Calculated properties

Compound & Space group & System & Method & Remark & Result & measured \\
\hline
ordered Ta$_{0.25}$Nb$_{0.75}$Sn$_2$ & No. 89 & - & r2SCAN & - & D(E) averaged from about 0.4 eV below to about 0.4 eV above E$_F$ 0.541 states/eV per atom; mixing enthalpy with respect to I4/mcm TaSn$_2$ and I4/mcm NbSn$_2$ -0.761 meV atom⁻¹ & - \\
AlNiPdTi & No. 216 & - & rev-vdW-DF2 & - & calculated band gap 0.00 eV & - \\
FeHfNiSi$_2$ & No. 119 & (100) surface plane, 5.5 Å thick layer & PBEsol & - & D(E) averaged from about 0.2 eV below to about 0.2 eV above E$_F$ 0.753 states/eV per atom; spin polarization near the Fermi level 14.53 %; max. atomic spin moment m$_s$ 1.114 Bohr magnetons & - \\
TaVW$_4$ & No. 123 & (110) surface plane, 4.4 Å thick layer & r2SCAN & - & WF 4.71 eV & - \\
ordered Ba$_{1.5}$Sr$_{0.5}$Bi$_2$O$_5$ & No. 26 & - & MACE-MPA-0 (machine-learned potential) & - & mixing enthalpy with respect to Pnma Sr$_2$Bi$_2$O$_5$ and Pnma Ba$_2$Bi$_2$O$_5$ 1.509 meV atom⁻¹ & - \\
GaS$_4$Se$_4$Ta$_4$ & No. 216 & - & HSE06 & - & calculated band gap 0.00 eV & - \\
Co$_3$Ti$_4$W & No. 123 & - & EAM (force field) & - & mean atomic volume 14.9 Å³ per atom & - \\
BeZn5S3Se3 & Cm & neutral Be interstitial, 36-atom cell & r²SCANh & - & calculated maximum gap around the Fermi energy 2.062 eV; calculated occupied-unoccupied gap 2.062 eV & - \\
C$_2$TiZr$_2$ & No. 12 & (010) surface plane, 9.3 Å thick layer & r²SCAN+SOC & - & WF 3.61 eV & - \\
NbW5Mo4 & P4/mmm & - & r2SCAN & - & mean atomic volume 16.0 Å³ per atom & - \\
LaPt & Cmcm & neutral La vacancy, 24-atom cell, La-rich & r2SCAN & - & formation energy 3.46 eV & - \\
minium (O$_4$Pb$_3$) & - & Na$_\text{Pb}$ center (6-fold site), 1-in-12 replacement & r2SCAN & - & energy of substitution 2.80 eV & - \\
Y3Co & Pnma & (001) surface, 12.3 Å film & PBEsol & - & calculated band gap 0.00 eV & bulk Y3Co (Pnma): band gap 0 eV (a metal, no gap) \\
Ba2SrNBi & P4/mmm & - & HSEsol & doubtful & calculated maximum gap around the Fermi energy 0.217 eV & - \\
Ag$_2$BaSn$_2$ & No. 69 & - & AM05 & - & mean atomic volume 26.3 Å³ per atom & Ag2BaSn2 (I4/mmm): volume 26.26 Å³/atom (diffraction) \\
TcV & No. 221 & Fe$_\text{Tc}$ center, 1-in-16 replacement & r2SCAN & - & D(E) averaged from about 0.4 eV below to about 0.4 eV above E$_F$ 0.570 states/eV per atom & - \\
C$_3$N$_6$Sc$_2$ & No. 167 & - & LDA & - & calculated maximum gap around the Fermi energy 3.191 eV; calculated occupied-unoccupied gap 3.191 eV & - \\
FeMn$_4$Ta$_5$ & No. 123 & (101) surface plane, 8.9 Å thick layer & HSE06 & - & net spin moment 0.64 μB per atom & - \\
Ru2CoNiAl4 & Cmmm & - & LDA (VWN) & - & calculated band gap 0.00 eV & - \\
Al$_5$Cu$_4$Rh & No. 83 & (110) surface plane, 4.6 Å thick layer & vdW-DF-C09 & - & D(E) averaged from about 0.2 eV below to about 0.2 eV above E$_F$ 0.466 states/eV per atom & - \\
CsInF3 & R-3 & - & PBEsol & doubtful & m$_e$* 0.66 m₀ & - \\
Ge$_5$Si$_4$Sn$_3$ & No. 6 & - & LAK & - & E$_f$ 0.12 eV per atom & - \\
V6Mo2Mn & C2/m & - & r²SCAN+rVV10 & - & mean atomic volume 13.3 Å³ per atom & - \\
Ta8Au & I4/mmm & (110) surface, 20.4 Å film & HSE06 & - & calculated band gap 0.00 eV & - \\